Crystal, Space group, System, experimental value, Functional, Remark, Result
Ta2Te3, -, two-dimensional structure, -, r²SCAN, -, mean density of states in a window of roughly ±0.4 eV centred on E_F 0.404 states/eV per atom
Nb5Si3, "P63/mcm, #193", "germanium-on-silicon substitution, sublattice concentration 1/12", -, LDA, "doubtful: the cells may differ in a second way, such as a distortion that only some of them made, so their differences needn't come from the stated change", mean density of states in a window of roughly ±0.4 eV centred on E_F 0.656 states/eV per atom
LaRhSb2, C2/m, "neutral La vacancy, 32-atom cell", -, HSE06, -, mean density of states in a window of roughly ±0.4 eV centred on E_F 0.538 states/eV per atom
YPd5Ga, "P4/mmm, #123", "neutral yttrium vacancy, 28-site supercell", -, r²SCAN+D3(BJ), -, mean density of states in a window of roughly ±0.4 eV centred on E_F 0.547 states/eV per atom
delta-AuSn, -, "gallium-on-gold substitution, x_Ga = 25%", -, LDA, -, mean density of states in a window of roughly ±0.4 eV centred on E_F 0.379 states/eV per atom
L10 NiFe, P4/mmm, -, "NiFe (alloy, Fm-3m): ordered moment = 2.6 μB (for Fe, neutron diffuse scattering)", PBEsol, -, mean density of states in a window of roughly ±0.4 eV centred on E_F 0.834 states/eV per atom; spin polarisation of the electronic states near the Fermi level -20.32 %; maximum site-projected spin moment 2.562 μ_B
cubic perovskite BaMoO3, -, "manganese-on-molybdenum substitution, sublattice concentration 1/8", -, r²SCAN, -, mean density of states in a window of roughly ±0.4 eV centred on E_F 0.353 states/eV per atom; total spin magnetic moment of the cell 7.221 μ_B; maximum site-projected spin moment 4.244 μ_B
Ba3Cr2O8, "R-3m, #166", "tungsten-on-chromium substitution, sublattice concentration 1/4", -, LDA, -, mean density of states in a window of roughly ±0.4 eV centred on E_F 0.304 states/eV per atom; spin polarisation of the electronic states near the Fermi level 95.46 %; total spin magnetic moment of the cell 4.001 μ_B; maximum site-projected spin moment 1.179 μ_B
CrTiWN3, "P3m1, #156", "neutral antisite chromium on the tungsten sublattice, 24-site supercell", -, vdW-DF2, doubtful, mean density of states in a window of roughly ±0.4 eV centred on E_F 0.557 states/eV per atom; spin polarisation of the electronic states near the Fermi level 14.47 %; total spin magnetic moment of the cell 1.894 μ_B; maximum site-projected spin moment 1.026 μ_B
Hf3NbC2Si2, P3m1, -, -, OFR2, -, mean density of states in a window of roughly ±0.4 eV centred on E_F 0.407 states/eV per atom
La3Al2, "P4/mbm, #127", "gallium-on-aluminum substitution, x_Ga = 25%", -, rMS-RPBEl, -, mean density of states in a window of roughly ±0.4 eV centred on E_F 1.180 states/eV per atom
LiReO3, R3c, "neutral Re-on-Li antisite, 40-atom cell", -, r²SCAN+SOC, -, mean density of states in a window of roughly ±0.4 eV centred on E_F 0.431 states/eV per atom
BaPd2AsSb, "Fmmm, #69", -, -, PBEsol, doubtful: it relaxed to a cell whose proportions differ from the given one's by over 8%, mean density of states in a window of roughly ±0.4 eV centred on E_F 0.425 states/eV per atom
TaWMo2N4, "C2, #5", "neutral native nitrogen interstitial, 24-site supercell", -, HSE06, -, mean density of states in a window of roughly ±0.4 eV centred on E_F 0.297 states/eV per atom
Ca2Rh3P, "R-3m, #166", "neutral antisite calcium on the rhodium sublattice, 24-site supercell", -, PBEsol, -, mean density of states in a window of roughly ±0.4 eV centred on E_F 0.485 states/eV per atom
Pd5AgSi, "P4/mmm, #123", -, -, LDA, -, mean density of states in a window of roughly ±0.4 eV centred on E_F 0.581 states/eV per atom
CaY2SnN, "P4/mmm, #123", -, -, PBEsol, -, mean density of states in a window of roughly ±0.4 eV centred on E_F 0.406 states/eV per atom
Sc4Ru3In, "P4/mmm, #123", "zirconium-on-scandium substitution, sublattice concentration 1/16", -, r²SCAN-L, -, mean density of states in a window of roughly ±0.4 eV centred on E_F 0.524 states/eV per atom
Ge7Si3C4, "Cm, #8", -, -, PBEsol, -, mean density of states in a window of roughly ±0.4 eV centred on E_F 0.188 states/eV per atom
SnW3Se8, "P-3m1, #164", -, -, optB88-vdW, -, mean density of states in a window of roughly ±0.4 eV centred on E_F 0.559 states/eV per atom
C15 TiCr2, -, "lutetium-on-titanium substitution, sublattice concentration 1/8", -, r²SCAN+rVV10+SOC, -, mean density of states in a window of roughly ±0.4 eV centred on E_F 0.680 states/eV per atom
Sr2MnFeO6, P4/mmm, "neutral Mn vacancy, 40-atom cell", -, PBEsol, -, mean density of states in a window of roughly ±0.4 eV centred on E_F 0.389 states/eV per atom; spin polarisation of the electronic states near the Fermi level 51.48 %; total spin magnetic moment of the cell 20.28 μ_B; maximum site-projected spin moment 2.673 μ_B
HfTa2Nb3C6, "P3m1, #156", "germanium-on-carbon substitution (site 5 of 6), sublattice concentration 1/24", -, r²SCAN+rVV10+SOC, -, mean density of states in a window of roughly ±0.4 eV centred on E_F 0.299 states/eV per atom
Mg8In, "I4/mmm, #139", "neutral nitrogen interstitial, 27-site supercell", -, LDA, -, mean density of states in a window of roughly ±0.4 eV centred on E_F 0.416 states/eV per atom
ZrTiS2Se2, "C2/m, #12", -, -, BEEF-vdW, -, mean density of states in a window of roughly ±0.4 eV centred on E_F 0.380 states/eV per atom
La2HfZrPt2, C2/c, "neutral Ne interstitial, 24-atom cell", -, MVS, -, mean density of states in a window of roughly ±0.4 eV centred on E_F 0.807 states/eV per atom
1T-NbTe2, -, "tin-on-tellurium substitution, x_Sn = 5.56%", -, optPBE-vdW, "doubtful: the cells may differ in a second way, such as a distortion that only some of them made, so their differences needn't come from the stated change", mean density of states in a window of roughly ±0.4 eV centred on E_F 0.521 states/eV per atom
Hf2ZrTiSi8, "C222, #21", "aluminum-on-silicon substitution (next to 2 Hf, 5 Si, 2 Ti and 1 Zr), x_Al = 6.25%", -, LDA, -, mean density of states in a window of roughly ±0.4 eV centred on E_F 0.397 states/eV per atom
Nb14RuPt, "Cmmm, #65", -, -, r²SCAN, -, mean density of states in a window of roughly ±0.4 eV centred on E_F 0.911 states/eV per atom
Sc5BiSe4, Immm, "neutral Sc vacancy (site 2 of 3), 30-atom cell", -, HSE06, -, mean density of states in a window of roughly ±0.4 eV centred on E_F 0.400 states/eV per atom
SrRh6Ge3Si, "P-6m2, #187", "indium-on-silicon substitution, sublattice concentration 1/6", -, PBEsol, -, mean density of states in a window of roughly ±0.4 eV centred on E_F 0.432 states/eV per atom
Co2PtCu4Al3, "P3m1, #156", -, -, optB88-vdW, -, mean density of states in a window of roughly ±0.4 eV centred on E_F 0.775 states/eV per atom; spin polarisation of the electronic states near the Fermi level -40.45 %; maximum site-projected spin moment 0.986 μ_B